DFT results

According to DFT (r2SCAN), TaTiW6 [Cmmm] has a room-temperature resistivity of 5.9 μΩ·cm. According to HSEsol, MoPt2-type VPt2 [Immm] (-2.25% biaxial strain in the (010) plane) has a density of states within about 0.2 eV of the Fermi energy of 0.449 states/eV per atom, an average Fermi velocity of 7.078 10⁵ m/s, a strain energy per atom of 18.48 meV atom⁻¹ and a ⟨σ_∥⟩ (tension positive) of -10.31 GPa. At the r²SCAN-L level, Re3Ga [Fm-3m] shows an enthalpy of formation of 0.21 eV atom⁻¹. At the hybrid DFT (HSE06) level, ZnCN2 [I-42d] (at 2 GPa) shows a computed bandgap of 4.93 eV. In the lab, ZnCN2 (I-42d) at ambient pressure shows a band gap of 4.32 eV (indirect gap). According to DFT (PBEsol), K2ZrF6 [P-31m] has a compression modulus of 31 GPa. According to SG4, Mg2ScSn [P4/mmm] (+1.2% biaxial strain in the (001) plane) (remark: without LO-TO splitting) has a highest phonon wavenumber at q = 0 (without LO–TO splitting) of 270 cm⁻¹. According to r²SCAN+SOC, Y3S2 [R-3m] has a volume per atom of 24.3 Å³/atom. According to CHGNet 0.3.0 (machine-learned potential), VFe3 [Pm-3m] (+1% uniaxial strain along [111]) (remark: without LO-TO splitting) has a highest phonon wavenumber at q = 0 (without LO–TO splitting) of 246 cm⁻¹. According to DFT (PBEsol), AgAlSe2 [R-3m] (remark: without LO-TO splitting) has a highest phonon wavenumber at q = 0 (without LO–TO splitting) of 372 cm⁻¹. At the DFT (r2SCAN) level, Co2Al2Si [P-3m1] (-1% uniaxial strain along [0001]) shows a mean ε_trans of 0.198 %. According to HISS, Cs4CuAu2Ag [Pmm2] has a computed bandgap of 0.00 eV. At the DD-RSH-CAM level, N [C2221] (at 3 GPa) shows a computed smallest direct gap of 14.19 eV. Experimentally, N2 (Pa-3) has an optical gap of 8.5 eV (film, 6 K, VUV absorption). At the r²SCAN+D4 level, Ca6CuAu2Bi3 [Immm] (remark: doubtful: it includes the strain energy of another functional's geometry) shows a ΔH_mix relative to Ca2AuBi (Fm-3m) and Ca2CuBi (Fm-3m) of -0.008 meV atom⁻¹. At the DFT (r2SCAN) level, AlB2N3 [P63mc] (-1% biaxial strain in the (0001) plane) shows a volume per atom of 7.3 Å³/atom. According to DFT (r2SCAN), Cu2TeF6 [P-31m] has a harmonic mean of the directional hole effective masses of 2.058 m_0. According to PET-OMAD-S (machine-learned potential), InGa3AsN3 [Pm] has a longitudinal wave velocity of the polycrystalline aggregate of 5.543 km s⁻¹, a transverse sound velocity v_t of the polycrystalline aggregate of 2.898 km s⁻¹ and a θ_D from the mean sound velocity of 393.6 K. According to DFT (PBEsol), K3YNb2O8 [P-3m1] has a volume per atom of 17.4 Å³/atom. According to DFT (PBEsol), HfZrGe [P4/nmm] has a density of states within about 0.2 eV of the Fermi energy of 0.584 states/eV per atom, a Voigt–Reuss–Hill shear modulus of 61.00 GPa, a Hill-averaged Young's modulus of 158.1 GPa, a C11 of 165.6 GPa, a C12 of 122.1 GPa and a C13 of 76.69 GPa. At the r²SCAN+D3(BJ) level, NbSe2IBr [P-1] (remark: without LO-TO splitting) shows a highest phonon wavenumber at q = 0 (without LO–TO splitting) of 344 cm⁻¹. According to hybrid DFT (HSE06), C40 CrSi2 [P6222] (+4.5% uniaxial strain along [11-20]) has a computed smallest direct gap of 1.488 eV, a strain energy per atom of 27.47 meV atom⁻¹ and a uniaxial stress σ (positive in tension) of 16.36 GPa. Experimentally, unstrained CrSi2 (P6222) has a smallest direct gap of 0.67 eV (optical absorption). According to PET-OMAD-S (machine-learned potential), CsKS [P42/mmc] has a frequency of the lowest Γ-point optical mode (negative values denote imaginary frequencies) of 30.25 cm⁻¹. According to BLYP, HfCu4Au [F-43m] has an enthalpy of formation of -0.23 eV atom⁻¹. At the TM level, CoB [Pnma] (-1.5% biaxial strain in the (010) plane) shows a density of states within about 0.2 eV of the Fermi energy of 0.183 states/eV per atom, a strain energy per atom of 5.858 meV atom⁻¹ and a ⟨σ_∥⟩ (tension positive) of -8.461 GPa. At the r²SCAN+rVV10 level, Mg2Ni [C2/m] shows a volume per atom of 16.3 Å³/atom. When Mg2Ni (P6222) is measured, the volume is 17.25 Å³/atom (diffraction). According to PET-OMAD-S (machine-learned potential), CuIn3Sb2Te2 [P-4m2] has a volume per atom of 32.1 Å³/atom. According to hybrid DFT (HSE06), InAl2As2Sb [Pm] has a computed bandgap of 0.92 eV. According to DFT (r2SCAN), RbTaSI4 [C2] has an ε_s of 7.8. According to DFT (r2SCAN), Mg2CdZn2S5 [I-4m2] (+3% biaxial strain in the (001) plane) has a frequency of the lowest Γ-point optical mode (negative values denote imaginary frequencies) of 52.30 cm⁻¹, an average high-frequency dielectric constant of 4.721, a directionally averaged long-wavelength refractive index of 2.173 and a birefringence n_∥ − n_⊥ relative to the optic axis of -0.054. According to r²SCAN+D3(BJ)-ATM, BaSrAu4O4 [I-4m2] (remark: doubtful: the cell and its end members may not have kept one structure) has a ΔH_mix relative to BaAu2O2 (I41/amd) and SrAu2O2 (I41/amd) of 5.195 meV atom⁻¹. According to DFT (r2SCAN), Sc2Al3Ge [R-3m] has an enthalpy of formation of -0.54 eV atom⁻¹. According to SOGGA, BaSr2GaO [P4/mmm] (remark: without LO-TO splitting) has a highest phonon wavenumber at q = 0 (without LO–TO splitting) of 235 cm⁻¹. According to DFT (r2SCAN), Zr2InN [P63/mmc] (+2% biaxial strain in the (11-20) plane, other dimensions held) has a density of states within about 0.2 eV of the Fermi energy of 0.425 states/eV per atom, a strain energy per atom of 14.19 meV atom⁻¹ and a ⟨σ_∥⟩ (tension positive) of 6.127 GPa.